{"formula": "TiZr₅N₆", "sg": "P3̄m1", "case": "neutral interstitial nitrogen (Nᵢ), 36-atom cell", "xc": "mBEEF", "N(E) within ~0.4 eV of EF [states/eV per atom]": 0.314}
{"formula": "Ni₃PtCo", "sg": "I4mm", "case": "(1 1 0) face, 5.5 Å film", "xc": "r2SCAN", "remark": "doubtful: it includes the strain energy of another functional's geometry", "surface energy [J/m2]": 2.23}
{"formula": "NbTaS₄", "sg": "P2/m", "xc": "HSE06+D3(BJ)", "remark": "doubtful: it includes the strain energy of another functional's geometry", "energy of mixing ΔE_mix (reference states: TaS₂ and NbS₂, both in space group R3̄m) [meV/atom]": -2.721}
{"formula": "Mg2Pt5Sb", "sg": "Pbam", "case": "neutral He interstitial, 32-atom cell", "xc": "LDA", "N(E) within ~0.4 eV of EF [states/eV per atom]": 0.353}
{"formula": "GaZn₂CaSi", "sg": "I4̄m2", "case": "(1 0 0) face, 8.0 Å film", "xc": "r2SCAN", "surface energy [J/m2]": 0.83}
{"formula": "CuAg₂Au₅", "sg": "C2/m", "case": "neutral gold vacancy (V_{Au}) (next to 8 Au and 4 Cu), 32-atom cell", "xc": "r²SCAN+SOC", "N(E) within ~0.4 eV of EF [states/eV per atom]": 0.279}
{"formula": "In8Se7S", "sg": "P3m1", "case": "neutral In vacancy (site 2 of 8), 48-atom cell, from the pure elements", "xc": "r²SCAN+D3(BJ)", "energy of formation [eV]": 2.86}
{"formula": "Pb₈S₃SeTe₄", "sg": "R3̄m", "case": "neutral antisite selenium on the lead sublattice (Se_{Pb}) (next to 3 S and 3 Te), 32-atom cell, from the pure elements", "xc": "SG4", "remark": "doubtful: it includes the strain energy of another functional's geometry", "energy of formation [eV]": 1.73}
{"formula": "Ni2CuAl3", "sg": "P21/m", "case": "neutral Al-on-Ni antisite (site 1 of 2), 24-atom cell", "xc": "r²SCAN+rVV10", "N(E) within ~0.4 eV of EF [states/eV per atom]": 0.237}
{"formula": "Rh2Sb", "sg": "Pnma", "xc": "r²SCAN+D3(BJ)-ATM", "formation enthalpy [eV per atom]": -0.40}
{"formula": "SnGe₆Si", "sg": "Pm", "case": "phosphorus-on-silicon substitution (P_{Si}), 25% P", "xc": "r2SCAN", "lattice parameter a [Å]": 7.093, "lattice constant b [Å]": 4.085, "c-axis length [Å]": 7.042, "average distance from the impurity site to the 4 nearest atoms [Å]": 2.453, "ΔV/V (per-atom volumes) [%]": 0.697}
{"formula": "SbSBr", "sg": "Pnma", "case": "neutral Sb-on-S antisite, 24-atom cell", "xc": "r²SCAN+D3(BJ)-ATM", "computed largest energy gap near the Fermi level [eV]": 1.181, "computed HOMO-LUMO gap [eV]": 0.000, "experiment": "undoped SbSBr (Pnma): band gap 2.2 eV"}
{"formula": "Pd₃PtMg₂", "sg": "Cmmm", "case": "(1 0 0) face, 4.0 Å film", "xc": "PBEsol", "remark": "doubtful", "N(E) within ~0.2 eV of EF [states/eV per atom]": 0.694}
{"formula": "Ag₂TeI₄", "sg": "I4/m", "case": "(1 0 0) face, 12.0 Å film", "xc": "PBEsol", "computed E_gap [eV]": 0.93}
{"formula": "Al₂GaBP₄", "sg": "P3m1", "xc": "PBEsol", "V/N [Å³/atom]": 18.1}
{"formula": "K2MgSnTe4", "sg": "I-42m", "case": "neutral K vacancy, 32-atom cell", "xc": "PBEsol", "maximum local spin moment [μ_B]": 0.034}
{"formula": "Ag₄SiSe₄", "sg": "Cm", "case": "(0 1 0) face, 17.6 Å film", "xc": "r²SCAN+D3(BJ)", "computed smallest direct gap [eV]": 0.687}
{"formula": "Cr2GaC MAX phase", "sg": "P63/mmc", "case": "Pb substituting for Ga, 12.5% Pb", "xc": "HISS", "remark": "doubtful", "net spin magnetization integrated over the cell [μ_B]": 46.82}
{"formula": "B5SbAs4", "sg": "R3m", "case": "(11-20) surface, 3.4 Å film", "xc": "PBEsol", "EA [eV]": 4.23}
{"formula": "TaRu3B", "sg": "Pm-3m", "case": "neutral Ta-on-Ru antisite, 35-atom cell", "xc": "r2SCAN", "average nearest-neighbor outward relaxation at the defect site [Å]": 0.065, "largest displacement magnitude among host-lattice atoms [Å]": 0.065}
{"formula": "Al₃RhMg₃Si₂", "sg": "P31m", "case": "neutral antisite silicon on the magnesium sublattice (Si_{Mg}), 54-atom cell, from the pure elements", "xc": "SCAN", "remark": "doubtful: it includes the strain energy of another functional's geometry", "energy of formation [eV]": 1.29}
{"formula": "KSrBi", "sg": "P63/mmc", "xc": "r²SCAN+D3(BJ)-ATM+SOC", "remark": "doubtful: the gap is so narrow that the bands may be crossed or inverted", "computed smallest direct gap [eV]": 0.132}
{"formula": "cubic Laves phase Cr₂Nb", "case": "lead-on-niobium substitution (Pb_{Nb}), 1 in 8", "xc": "rev-vdW-DF2", "N(E) within ~0.4 eV of EF [states/eV per atom]": 1.024}
{"formula": "NbNiO₄", "sg": "C2/m", "case": "(0 0 1) face, 12.2 Å film", "xc": "r²SCAN+rVV10", "workfunction [eV]": 6.51}
{"formula": "GaIn₆PAs₆", "sg": "R3m", "case": "neutral antisite gallium on the arsenic sublattice (Ga_{As}) (site 1 of 6), 42-atom cell, from the pure elements", "xc": "r2SCAN", "energy of formation [eV]": 2.13}
{"formula": "BaRuO₃ (barium ruthenate)", "sg": "P6₃mc", "case": "iron-on-ruthenium substitution (Fe_{Ru}), 25% Fe", "xc": "r2SCAN", "lattice parameter a [Å]": 5.739, "c-axis length [Å]": 4.979}
{"formula": "Ga₂CuAsTe₂", "sg": "I4̄m2", "xc": "HSE06", "computed E_gap [eV]": 0.93}
{"formula": "PbThRb₂S₄", "sg": "P2/m", "case": "neutral antisite lead on the thorium sublattice (Pb_{Th}), 32-atom cell", "xc": "r²SCAN+rVV10", "remark": "doubtful: the moment doesn't fit the electron count, so bands are partly filled on this k-mesh", "net spin magnetization integrated over the cell [μ_B]": 1.495, "maximum local spin moment [μ_B]": 0.175}
{"formula": "WB", "sg": "C2/c", "case": "Cd substituting for W, 1 in 14", "xc": "LDA", "remark": "doubtful: it includes the strain energy of another functional's geometry", "substitution energy [eV]": 3.42}
{"formula": "CrSi₂ (chromium disilicide)", "sg": "Fddd", "xc": "PBEsol", "incompressibility [GPa]": 210, "experiment": "CrSi2 (P6222): bulk modulus 172 GPa (single crystal)"}
{"formula": "IrV₃Zr₂", "sg": "R3̄m", "xc": "r2SCAN", "lattice parameter a [Å]": 5.184, "c-axis length [Å]": 12.77, "ρ [g/cm^3]": 8.844, "average nearest-neighbor distance [Å]": 2.743, "mean separation ⟨d⟩ between zirconium and its 16 closest neighbors [Å]": 3.079}
{"formula": "ZrTaCSn", "sg": "P-3m1", "case": "(10-10) surface, 11.4 Å film", "xc": "PBEsol", "surface energy [J/m2]": 2.54}